When MoNiAs (space group P-62m) is calculated with DFT-r2SCAN, the volume is 13 A^3/atom.
When NbPtCu2Ni2 (space group Imm2) is calculated with DFT-r2SCAN, the volume is 12 A^3/atom.
When Sc2HfIr3 (space group P4/mmm) is calculated with DFT-PBEsol, the volume is 17 A^3/atom.
We ran MACE-MPA-0 (machine-learned potential) on K4OBr2 (space group I4/mmm) and found that its volume is 32 A^3/atom. In experiments on it, the volume is 31.25 Å³/atom (diffraction).